Calculated properties

We ran PET-OMAD-S (machine-learned potential) on rhombohedral N3Na and found that its volume is 14.7 Å³ per atom.

When C2Hf2NTa (P3m1, no. 156) is calculated with PET-OMAD-S (machine-learned potential), the E_form is -1.21 eV/atom.

We ran PBE0@PBE on ordered Li2Se0.25S0.75 (Pm-3m, no. 221) and found that its calculated band-gap energy is 4.65 eV.

When ilmenite-type MgO3Sn (R-3, no. 148) is calculated with r2SCAN meta-GGA, the volume is 11.2 Å³ per atom.

We ran r2SCAN meta-GGA on SrAlSiH (P3m1) (-2.25% biaxial strain in the (0001) plane) and found that its energy difference ΔE with respect to the unstrained lattice is 11.40 meV/atom and its mean biaxial stress (tension positive) is -4.332 GPa.

In experiments on CsCl (Pm-3m), the volume is 34.84 Å³/atom (diffraction). We ran DFT-LDA on α-CsCl (Pm-3m) and found that its volume is 31.4 Å³ per atom.

When CdHgTe2 (R3m) is calculated with GGA-PBEsol (remark: doubtful), the average linear CTE at 300 K is 5.579 ppm/°C.

When unstrained CdF2 (Fm-3m) is measured, the smallest direct gap is 8.7 eV. When fluorite CdF2 (Fm-3m) (+0.8% biaxial strain in the (001) plane) is calculated with HSE06@PBE, the calculated minimum direct band gap is 5.583 eV.